Computed values

## K3Cu3As2 [R-3m], -3% biaxial strain in the (0001) plane
GLLB-SC results
calculated min. direct gap: 2.821 eV

## monoclinic TaBiBa2O6
LDA results
calculated min. direct gap: 2.501 eV
measured: TaBiBa2O6 (R-3): band gap = 3.2 eV (film, 40 nm, optical absorption)

## Ruddlesden-Popper Ba2SnO4 [I4/mmm], +1.5% biaxial strain in the (110) plane
LDA results
calculated min. direct gap: 2.842 eV

## NaCl-type RbBr, -1% biaxial strain in the (001) plane
PBE results
calculated min. direct gap: 4.415 eV
measured: unstrained RbBr (Fm-3m): band gap = 7.5 eV (at an uncertain temperature)

## Cu2H2OS [Pm], -1.6% uniaxial strain along [010]
PBE results
remark: doubtful: the gap is so narrow that the bands may be crossed or inverted
calculated min. direct gap: 0.016 eV

## SnTe [P6_3/mmc], started as wurtzite
AM05 results
calculated min. direct gap: 0.433 eV
measured: SnTe (NaCl type, Fm-3m): band gap = 0.18 eV (at L)

## RbAgIn2Br8 [P-1], at 4 GPa
PBE results
calculated min. direct gap: 0.975 eV

## LiOH [P4/nmm]
HSE06@PBE results
calculated min. direct gap: 6.234 eV